Calculated properties

Crystal & Symmetry & System & Theory & Volume [Å³ per atom] & expt. \\
\hline
RbBeSb & P6̄m2, #187 & - & DFT (LDA) & 27.6 & - \\
Ge & Cmmm & - & DFT (LDA) & 18.0 & Ge (Fd-3m): volume 22.63 Å³/atom (diffraction) \\
Rb₂KAu₃Bi₂ & R3̄m, #166 & at 2 GPa & r²SCAN+D3(BJ)-ATM+SOC & 29.9 & - \\
MgCdO2 & R-3m & - & DFT-PBEsol & 11.2 & - \\